Calculated properties

When Ba3Mg3AsP2H3 in R3 is calculated with r2SCAN meta-GGA, the V/N is 22 Å³ per atom.

We ran vdW-DF-C09 on Ca5VO6 in C2/m (remark: not the ground state) and found that its maximum local spin moment is 2.509 μ_B.

We ran r2SCAN+rVV10 on Ta10CoIr in C2/m and found that its E_f is -0.1 eV/atom.

When CuGePAs in R3m is calculated with DFT (PBEsol), the direction-averaged resistivity scaling figure of merit (ρ0λ) is 18.98 10⁻¹⁶ Ω m², the ρλ figure of merit for basal-plane transport is 15.81 10⁻¹⁶ Ω m², the out-of-plane (c-axis) ρλ product is 31.65 10⁻¹⁶ Ω m², the isotropic Poisson ratio (VRH) is 0.339, the longitudinal wave velocity of the polycrystalline aggregate is 4.880 km s⁻¹ and the shear sound speed (polycrystalline) is 2.411 km s⁻¹.

We ran DFT (PBEsol) on MoAl3 in P6_3/mmc and found that its near-Fermi-level density of states (DOS, window half-width ≈ 0.2 eV) is 0.718 states/eV per atom.

We ran HSE06 hybrid DFT on LaPt2Au in C2/m and found that its near-Fermi-level density of states (DOS, window half-width ≈ 0.4 eV) is 0.241 states/eV per atom.

We ran optB88-vdW on YZrAs2 in R-3m (on the lattice of YZrP2) and found that its near-Fermi-level density of states (DOS, window half-width ≈ 0.2 eV) is 0.404 states/eV per atom and its average band velocity magnitude at EF is 6.051 10⁵ m/s.

When C2N2 in Pbca (at 1 GPa) is calculated with HSE06+D3 (remark: without LO-TO splitting), the highest optical phonon frequency at Γ is 2500 cm⁻¹. Measurements on C2N2 (Pbca) at ambient pressure find a highest zone-centre phonon of 2340 cm⁻¹ (20 K, Raman spectroscopy).

We ran r2SCAN meta-GGA on Fr2MnI6 in Fm-3m and found that its magnetization M is 0.3 μ_B/atom.

When Ta3Ir4Cu in Pmmm is calculated with r2SCAN meta-GGA, the E_f is -0.5 eV/atom.

When Pb2CdS3 in Immm ((001)-plane biaxial strain: +3%) is calculated with HSE06 hybrid DFT (remark: without LO-TO splitting), the highest optical phonon frequency at Γ is 229 cm⁻¹.

When LiAlSiSe4 in I-4 is calculated with r2SCAN meta-GGA, the V/N is 24 Å³ per atom.

We ran SOGGA on SnPbGe10 in Cm and found that its near-Fermi-level density of states (DOS, window half-width ≈ 0.4 eV) is 0.117 states/eV per atom and its formation energy referenced to the P3m1 phases of SnGe5 and PbGe5 is 1.212 meV atom⁻¹.

We ran r2SCAN meta-GGA on alpha-quartz GeO2 in P3_121 (ε_[1-100] = +1.6%, uniaxial) and found that its theoretical lowest direct bandgap is 4.244 eV. In experiments on unstrained GeO2 (hexagonal, quartz type, P3121), the band gap is 6.6 eV.

When L12 FePd3 in Pm-3m (at 2.5 GPa) is calculated with r2SCAN meta-GGA, the magnetization M is 1.1 μ_B/atom. When FePd3 (Cu3Au type (L1_2), Pm-3m) at ambient pressure is measured, the saturation moment per atom is 0.975 μB.

We ran LAK on TaNb5 in C2/m and found that its theoretical band gap is 0.0 eV.